Simulation summary

Crystal & Space group & System & Method & Calculated E$_{g}$ [eV] & lab value \\
\hline
orthorhombic ordered Ga$_{0.75}$Al$_{0.25}$N & Pmn2$_{1}$, #31 & - & HSE06 hybrid DFT & 3.8 & Ga0.75Al0.25N (alloy): optical gap = 4.2 eV (film, nanostructure, 10 K, approximate absorption edge, waveguide layer in GaN quantum dot heterostructure, photoluminescence excitation) \\
LuInO3 & P63cm & - & DD-r2SCANH with spin-orbit coupling & 4.3 & - \\
BeTe & F-43m & - & evGW0 & 3.3 & band gap = 2.8 eV (indirect) \\
BaY2MgO5 & Pnma & - & HSE06 hybrid DFT & 5.0 & - \\
B-Nb2O5 & C2/c & - & HSE06 hybrid DFT & 4.1 & Nb2O5 (phase not stated): band gap = 3.4 eV (n-type) \\
hexagonal SrSb & P$\bar{6}$2m, #189 & - & HSE06 hybrid DFT & 0.3 & - \\
orthorhombic Ca$_{3}$Zr$_{2}$O$_{7}$ & Cmcm, #63 & - & PBE0 & 5.8 & - \\
high-temperature BaSiO$_{3}$ & - & - & DD-RSH-CAM with spin-orbit coupling & 8.6 & - \\
cubic Zr$_{3}$WN$_{6}$ & Ia$\bar{3}$, #206 & - & r2SCAN+rVV10 & 1.3 & - \\
Sb2S3 & P21/c & start: r²SCAN & GW (G₀W₀@r2SCAN) & 2.5 & Sb2S3 (Pnma): band gap = 1.62 eV \\
tetragonal TaMo$_{2}$O$_{6}$ & P4$_{2}$/mnm, #136 & - & HSE06 hybrid DFT & 0.9 & - \\
orthorhombic La$_{3}$NbO$_{7}$ & Cmcm, #63 & - & HSE06 hybrid DFT & 4.5 & La3NbO7 (phase not stated): band gap = 3.9 eV (powder) \\
trigonal CaMn$_{2}$Bi$_{2}$ & P$\bar{3}$m1, #164 & - & HSE06 hybrid DFT & 0.9 & - \\
orthorhombic ordered CdSe$_{0.8}$S$_{0.2}$ & Imm2, #44 & - & HSE06 hybrid DFT & 1.6 & - \\
Ruddlesden-Popper Sr2TiO4 & I4/mmm & - & evGW0 & 4.5 & band gap = 3.33 eV (Ruddlesden-Popper n=1 layered perovskite, tetragonal, powder, UV-Vis diffuse reflectance) \\
trigonal Lu$_{2}$O$_{2}$S & P$\bar{3}$m1, #164 & - & r2SCAN meta-GGA & 3.5 & band gap = 4.48 eV (powder, diffuse reflectance) \\
orthorhombic BaZnCl$_{4}$ & Pbcn, #60 & - & HSE06 hybrid DFT & 6.2 & - \\
monoclinic Ag$_{2}$CdGeTe$_{2}$S$_{2}$ & C2, #5 & - & HSE06 hybrid DFT & 1.1 & - \\
orthorhombic KNa$_{2}$P & Pmmn, #59 & - & HSEsol & 0.9 & - \\
tetragonal Pb$_{3}$SnTe$_{4}$ & P4/mmm, #123 & - & r2SCANh & 0.8 & - \\
monoclinic K$_{3}$GaS$_{3}$ & P2$_{1}$/c, #14 & - & HSE06 hybrid DFT & 3.9 & - \\
tetragonal TiTaSe & P4/nmm, #129 & - & r2SCAN meta-GGA & 0.0 & - \\
TiNb3C4 & R-3m & - & r2SCAN meta-GGA & 0.0 & - \\
monoclinic Ca$_{3}$Mn$_{2}$WO$_{9}$ & P2$_{1}$/c, #14 & - & r2SCAN+U & 0.1 & - \\